Simulation summary

PBEsol gives La₃Mg₂Ga (P3̄m1) a lowest optical phonon frequency at Γ (imaginary shown as negative) of 53.12 cm-1.

HSE06 gives LiAuAs₂ (C2/m) a theoretical band gap E_g of 0.60 eV.

PBEsol0 predicts that Sn₂GeSi₅ (P4̄2m) has a theoretical minimum direct band gap of 1.454 eV.

MS2 gives MoNi2 (Fd-3m) a density of electronic states g(E) within roughly 0.2 eV on either side of the Fermi level of 0.889 states/eV per atom.

HISS predicts that TiSiC₂ (R3m) has an elastic modulus C13 of 105.5 GPa, an elastic modulus C33 of 436.8 GPa, an elastic modulus C44 of 39.80 GPa and a Poisson's ratio from the Hill-averaged bulk and shear moduli of 0.321.

r2SCAN+SOC gives AuIn₂ (I4/mcm) a ΔH_f of -0.19 eV/atom. In the lab, AuIn2 (Fm-3m) shows a formation enthalpy of -18 kcal/mol (298.15 K).

LDA gives InAl₂P₃ (I4̄m2) ([001] axis strained by +3%, remaining dimensions unchanged) a theoretical minimum direct band gap of 1.593 eV.

LDA predicts that wurtzite magnesium telluride (P6₃mc) (at 2 gigapascals) has a theoretical minimum direct band gap of 2.446 eV. When MgTe (β, wurtzite, P63mc) at ambient pressure is measured, the band gap is 3.49 eV (direct).

PET-MAD-S 1.6 (machine-learned potential) predicts that HfNbCSi (Pmn2₁) has a cell volume per atom of 15.1 Å^3/atom.

r2SCAN predicts that TaSbO₅ (P4/n) has a hole effective mass (harmonic mean over directions) of 2.677 m_0 and a maximum phonon frequency at Γ (simulation cell) of 913.0 cm-1.

PET-MAD-S 1.6 (machine-learned potential) gives PbGe (P6₃mc) (remark: metallic, and in good metals electrons carry most of the heat; the lattice part leaves out scattering by electrons, so may be too high) a mean κ_lat (T = 300 K) of 18.14 W m⁻¹ K⁻¹, a κ_lat ⊥ c at 300 K of 18.78 W m⁻¹ K⁻¹, a lattice thermal conductivity parallel to c (300 K) of 16.85 W m⁻¹ K⁻¹ and an isotopically pure lattice thermal conductivity κ_pure at 300 K, averaged over x, y and z of 18.54 W m⁻¹ K⁻¹.

WC predicts that fcc gold (+1.5% uniaxial deformation along [001]) (remark: doubtful: the k-mesh, or the interpolation on it, may be too coarse) has a cell volume per atom of 17.1 Å^3/atom. Experiment gives unstrained Au (Fm-3m) a volume of 16.88 Å³/atom (293 K, diffraction).

r2SCAN predicts that YbPdAg₄ (F4̄3m) has a ΔH_f of -0.21 eV/atom.

PBEsol predicts that Pt₃Pd₃Ag₃AlIn₂ (Cmm2) has a density of electronic states g(E) within roughly 0.4 eV on either side of the Fermi level of 0.287 states/eV per atom, a VRH shear modulus G of 50.49 GPa, an aggregate Young's modulus Y (VRH) of 137.3 GPa, a Poisson's ratio from the Hill-averaged bulk and shear moduli of 0.360, a speed of sound (longitudinal, polycrystalline) of 4.226 km/s and a polycrystalline shear wave velocity of 1.976 km/s.

HSE06 predicts that BeCN₂ (I4̄2d) (at 12 gigapascals) has a theoretical band gap E_g of 5.54 eV.

TASK gives CsRbTe (P4₂/mmc) an electron effective mass of 0.39 m_0.

LDA gives InAl₂GaAs₂Sb₂ (Pm) (under biaxial strain of +1.5% in the (010) plane) a theoretical band gap E_g of 0.00 eV.

PBEsol gives LiSnP (P6₃mc) a theoretical band gap E_g of 0.00 eV.

HISS gives TiMoSSe₃ (P3m1) (+1.6% biaxial (0001) strain at constant perpendicular cell length) (remark: doubtful) a theoretical band gap E_g of 0.27 eV.

PBEsol+D3(BJ) predicts that CsRbH₂Cl₄ (I422) has a direction-averaged optical dielectric constant of 2.508, a long-wavelength refractive index n_∞ averaged over polarisation directions of 1.584, an extraordinary minus ordinary refractive index of -0.105 and a lowest optical phonon frequency at Γ (imaginary shown as negative) of 35.04 cm-1.

HISS gives InGa4As2Sb3 (Imm2) (+2% biaxial strain in the (001) plane) a theoretical minimum direct band gap of 0.755 eV, a strain energy of 6.857 meV per atom and an average in-plane stress (σ_xx + σ_yy)/2 (tensile > 0) of 1.993 GPa.

LDA gives antifluorite sodium sulfide a cell volume per atom of 21.7 Å^3/atom. Measurements on it find a volume of 23.39 Å³/atom (diffraction).

PBEsol gives Be₃ZnS₃Te (R3m) a total (electronic + ionic) dielectric constant of 8.7.

AM05 predicts that ZrTi₃N₂ (Imma) has a density of electronic states g(E) within roughly 0.4 eV on either side of the Fermi level of 0.529 states/eV per atom.

HSE06 predicts that MgGa2SiN4 (I-42m) (-1.5% biaxial strain in the (001) plane) has a theoretical minimum direct band gap of 4.513 eV.

HSE06 gives SrLaNi₂N₂ (P4̄m2) a density of electronic states g(E) within roughly 0.2 eV on either side of the Fermi level of 0.164 states/eV per atom, a spin polarization ratio near the Fermi energy of -88.55 % and a largest single-site spin moment (m_max) of 0.548 Bohr magnetons.

RS-DDH+SOC predicts that InGaBr₆ (C2) has a theoretical minimum direct band gap of 4.379 eV.

r2SCAN predicts that Ca3Cu2 (P-3m1) has a ΔH_f of 0.03 eV/atom.

r2SCAN0 predicts that KLi₂Sb (R3̄m) has a cell volume per atom of 27.7 Å^3/atom.

HSE06 gives FeAuF6 (R-3) (on the lattice of RuAuF6) (remark: doubtful) a theoretical band gap E_g of 2.18 eV.

r2SCAN predicts that CuGaSSe (I2₁2₁2₁) has a lowest optical phonon frequency at Γ (imaginary shown as negative) of 67.66 cm-1, a mean κ_lat (T = 300 K) of 7.131 W m⁻¹ K⁻¹ and an isotopically pure lattice thermal conductivity κ_pure at 300 K, averaged over x, y and z of 7.193 W m⁻¹ K⁻¹.

PBEsol gives Y2NiMg (P4/mmm) (on the lattice of Y2NiZn) an average nearest-neighbor distance ⟨d_NN⟩ of 2.911 Å and a mean distance between the magnesium site and the 14 closest atoms of 3.238 Å.